Simulation summary

We ran r2SCAN+U on FeSO5 (P-1) and found that its largest atomic moment is 3.73 μB, its magnetisation is 0.00 T and its lead of parallel spins over the best other order is -61.7 meV per magnetic atom. We ran r2SCAN on Sr2Ni3Sb2O12 (C2/m) and found that its largest atomic moment is 1.62 μB, its magnetisation is 0.00 T and its lead of parallel spins over the best other order is -8 meV per magnetic atom. When Ba2MnTcO6 (P-3m1) is calculated with r2SCAN+U, the largest atomic moment is 2.58 μB, the magnetisation is 0.00 T and the lead of parallel spins over the best other order is -118 meV per magnetic atom. When CrRuOs (Ama2) is calculated with r2SCAN, the largest atomic moment is 2.16 μB, the magnetisation is 0.00 T, the size of the spin polarisation at Fermi level is 0.0 % and the lead of parallel spins over the best other order is -73 meV per magnetic atom. We ran r2SCAN on Sr3Mn3BiP3 (Fmmm) and found that its largest atomic moment is 3.65 μB, its magnetisation is 0.00 T and its lead of parallel spins over the best other order is -426 meV per magnetic atom. As measured, La2CoMnO6 (P21/c) has a saturation moment per atom of 0.568 μB (powder, 5 K, vibrating-sample magnetometry at 5 T). We ran r2SCAN on monoclinic La2CoMnO6 and found that its largest atomic moment is 2.66 μB, its magnetisation is 0.60 T and its lead of parallel spins over the best other order is 21 meV per magnetic atom. We ran r2SCAN on EuAu6Si3 (Cmmm) and found that its largest atomic moment is 6.76 μB, its magnetisation is 0.00 T, its size of the spin polarisation at Fermi level is 0.0 % and its lead of parallel spins over the best other order is -5 meV per magnetic atom. When Li2NiFe3F12 (P321) is calculated with r2SCAN+U (remark: the magnetic order is undecided), the largest atomic moment is 4.09 μB, the magnetisation is 0.24 T and the lead of parallel spins over the best other order is -29 meV per magnetic atom. We ran r2SCAN+U on NaNiMnO4 (P21/m) (remark: the magnetic order is undecided) and found that its largest atomic moment is 2.63 μB, its magnetisation is 0.59 T and its lead of parallel spins over the best other order is 0.0 meV per magnetic atom. We ran r2SCAN+rVV10 on RbFe2Cl2F5 (I4/mmm) and found that its largest atomic moment is 3.86 μB, its magnetisation is 0.00 T and its lead of parallel spins over the best other order is -121 meV per magnetic atom. When Zn2Ni3OsO8 (R-3m) is calculated with r2SCAN (remark: the magnetic order is undecided), the largest atomic moment is 1.42 μB, the magnetisation is 0.00 T, the size of the spin polarisation at Fermi level is 0.0 % and the lead of parallel spins over the best other order is -17 meV per magnetic atom. We ran r2SCAN on Ba2CeTaO6 (Fm-3m) and found that its largest atomic moment is 0.91 μB, its magnetisation is 0.07 T and its lead of parallel spins over the best other order is 0.0 meV per magnetic atom. When Rb2CrCl5 (I4mm) is calculated with r2SCAN+rVV10, the largest atomic moment is 2.58 μB, the magnetisation is 0.15 T and the lead of parallel spins over the best other order is 0.0 meV per magnetic atom. When PdF2 (I41/amd) is calculated with r2SCAN, the largest atomic moment is 1.32 μB, the magnetisation is 0.00 T and the lead of parallel spins over the best other order is -161 meV per magnetic atom. When Cs2MgNiO4 (I-4) is calculated with r2SCAN+U, the largest atomic moment is 2.03 μB, the magnetisation is 0.32 T and the lead of parallel spins over the best other order is 1 meV per magnetic atom. When Ca3Be3AsP3 (P63mc) is calculated with r2SCAN, the largest atomic moment is 0.09 μB, the magnetisation is 0.03 T, the size of the spin polarisation at Fermi level is 12 % and the lead of parallel spins over the best other order is 10 meV per magnetic atom. We ran r2SCAN on Cu4Mn7O16 (P2/m) and found that its largest atomic moment is 2.78 μB, its magnetisation is 0.89 T and its lead of parallel spins over the best other order is 7.2 meV per magnetic atom. When KMnBr3 (Pnma) is calculated with r2SCAN, the largest atomic moment is 4.48 μB, the magnetisation is 0.00 T and the lead of parallel spins over the best other order is -46 meV per magnetic atom. When EuLu3Al4 (I4/mmm) is calculated with PBE, the largest atomic moment is 6.72 μB, the magnetisation is 0.00 T, the size of the spin polarisation at Fermi level is 0.0 % and the lead of parallel spins over the best other order is -16 meV per magnetic atom. We ran r2SCAN on FeIr4Al3 (I41/amd) and found that its largest atomic moment is 3.43 μB, its magnetisation is 0.50 T, its size of the spin polarisation at Fermi level is 66 % and its lead of parallel spins over the best other order is 18 meV per magnetic atom. We ran r2SCAN on AgMn2FeTe4 (P2221) and found that its largest atomic moment is 4.36 μB, its magnetisation is 0.00 T and its lead of parallel spins over the best other order is -193 meV per magnetic atom. We ran r2SCAN+rVV10 on MnCu (P4/nmm) and found that its largest atomic moment is 3.73 μB, its magnetisation is 0.02 T, its size of the spin polarisation at Fermi level is 3 % and its lead of parallel spins over the best other order is -153.2 meV per magnetic atom. In experiments on CrO2 (P42/mnm), the saturation magnetisation is 0.647 T (298 K). When CrO2 (Pbcn) is calculated with r2SCAN+U, the largest atomic moment is 1.97 μB, the magnetisation is 0.83 T, the size of the spin polarisation at Fermi level is 100 % and the lead of parallel spins over the best other order is 72.9 meV per magnetic atom. Experimentally, HgCr2S4 (Fd-3m) has an ordered moment of 2.71 μB (for Cr, 4.2 K) and a saturation moment per atom of 0.78 μB (spinel, in a saturating field, metamagnetic, spiral order in zero field). We ran PBE on spinel HgCr2S4 and found that its largest atomic moment is 2.71 μB, its magnetisation is 0.51 T and its lead of parallel spins over the best other order is 7 meV per magnetic atom. When Ba2CrRuO6 (Fm-3m) is calculated with r2SCAN+U, the largest atomic moment is 2.32 μB, the magnetisation is 0.00 T and the lead of parallel spins over the best other order is -236.2 meV per magnetic atom. When CrTiVO6 (P42nm) is calculated with PBE, the largest atomic moment is 2.02 μB, the magnetisation is 0.38 T, the size of the spin polarisation at Fermi level is 100 % and the lead of parallel spins over the best other order is 7 meV per magnetic atom. We ran r2SCAN+U+rVV10 on MnCl2 (P42/mnm) and found that its largest atomic moment is 4.47 μB, its magnetisation is 0.00 T and its lead of parallel spins over the best other order is -34 meV per magnetic atom. When MnCr5S8 (I-4m2) is calculated with r2SCAN (remark: the magnetic order is undecided), the largest atomic moment is 4.08 μB, the magnetisation is 0.50 T and the lead of parallel spins over the best other order is 0.0 meV per magnetic atom. When AgPdF6 (P-1) is calculated with PBE, the largest atomic moment is 0.45 μB, the magnetisation is 0.10 T and the lead of parallel spins over the best other order is 3 meV per magnetic atom. We ran r2SCAN+rVV10 on GdHCl (R-3m) and found that its largest atomic moment is 6.90 μB, its magnetisation is 0.00 T, its size of the spin polarisation at Fermi level is 0.0 % and its lead of parallel spins over the best other order is -25 meV per magnetic atom. We ran r2SCAN on Mn2Hg15O3 (C2/m) and found that its largest atomic moment is 3.43 μB, its magnetisation is 0.00 T, its size of the spin polarisation at Fermi level is 0.0 % and its lead of parallel spins over the best other order is -25 meV per magnetic atom. We ran r2SCAN on FeNbMoO7 (P63) and found that its largest atomic moment is 3.65 μB, its magnetisation is 0.00 T and its lead of parallel spins over the best other order is -19 meV per magnetic atom.